First-principles data

| Compound | Space group | expt. | Theory | Anisotropic Eliashberg Tc (r2SCAN) [K] |
|---|---|---|---|---|
| MgCu2-type LaAl2 | - | superconducting temperature 3.23 K | anisotropic Eliashberg theory in r²SCAN | 3.2 |
| rock-salt TaC | Fm-3m | superconducting temperature 10 K (approximate value) | anisotropic Eliashberg theory in r²SCAN | 11.7 |
| TiBe2B2 | P-3m1 | - | anisotropic Eliashberg theory in r²SCAN | 6.8 |
| Th2Hg | I4/mcm | - | anisotropic Eliashberg theory in r²SCAN | 1.3 |
| SnP | I4mm | SnP (Fm-3m): superconducting temperature 2.8 K | anisotropic Eliashberg theory in r²SCAN | 0.2 |
| La3SnC | Pm-3m | - | anisotropic Eliashberg theory in r²SCAN | 5.9 |
| Ba2Al2GeSi | P-6m2 | - | anisotropic Eliashberg theory in r²SCAN | 8.6 |
| LiAg2Al | Fm-3m | - | anisotropic Eliashberg theory in r²SCAN | 0.0 |
| Mg3ZrN | P3m1 | - | anisotropic Eliashberg theory in r²SCAN | 0.0 |
| Mg3GaN | Pm-3m | - | anisotropic Eliashberg theory in r²SCAN | 0.0 |
| Li3Pd2H5 | Immm | - | anisotropic Eliashberg theory in r²SCAN | 14.6 |
| ThIrAl | P-62m | - | anisotropic Eliashberg theory in r²SCAN | 0.3 |
| LaPtSi3 | I4mm | - | anisotropic Eliashberg theory in r²SCAN | 0.4 |
| ScZrTc4 | F-43m | - | anisotropic Eliashberg theory in r²SCAN | 20.2 |
| ScZnAl2 | P4/mmm | - | anisotropic Eliashberg theory in r²SCAN | 0.0 |
| Rh2BiAs | Pmn2_1 | - | anisotropic Eliashberg theory in r²SCAN | 1.5 |